Computed values

[DFT-PBE] monoclinic MgZn2O3 in C2: calculated band gap = 1.55 eV; vs expt.: MgZn2O3 (alloy, P63mc): band gap = 3.99 eV (film, optical transmission)
[WC] rhombohedral ScGaN2 in R-3m: ΔHf = -1.30 eV/atom
[DFT-PBE] rhombohedral HfWMoC2 in R3m: ΔHf = -0.23 eV/atom
[DFT-r2SCAN] hexagonal TiMoN2 in P-6, +1% [11-20] uniaxial strain: unit cell dimension a = 5.074 Å, unit-cell parameter c = 5.655 Å, density ρ = 6.739 g/cc, average nearest-neighbor distance = 2.009 Å, shortest center-to-vertex distance in the Ti coordination polyhedron = 1.952 Å, longest Ti–neighbour distance in the first coordination sphere = 2.135 Å
[DFT-PBE] trigonal YSc2N3 in P-3m1, -2.4% (0001) biaxial strain, out-of-plane dimension fixed: average nearest-neighbor distance = 2.273 Å, shortest center-to-vertex distance in the N coordination polyhedron = 2.256 Å, longest N–neighbour distance in the first coordination sphere = 2.355 Å
[PET-OMat-S (machine-learned potential)] orthorhombic MnFeCo2 in Imm2: mean atomic volume = 11.6 Å3/atom
[SevenNet-0 (machine-learned potential)] C15 HfV2, +2% (001) biaxial strain, out-of-plane dimension fixed: energy relative to the unstrained structure = 11.63 meV atom⁻¹, ⟨σ∥⟩ (tension positive) = 5.375 GPa
[MACE-MPA-0+D3(BJ) (machine-learned potential)] trigonal Mg2STe in P3m1, -2% (11-20) biaxial strain: minimum optical phonon frequency ω_min at the Γ point (imaginary modes negative) = 60.46 cm^-1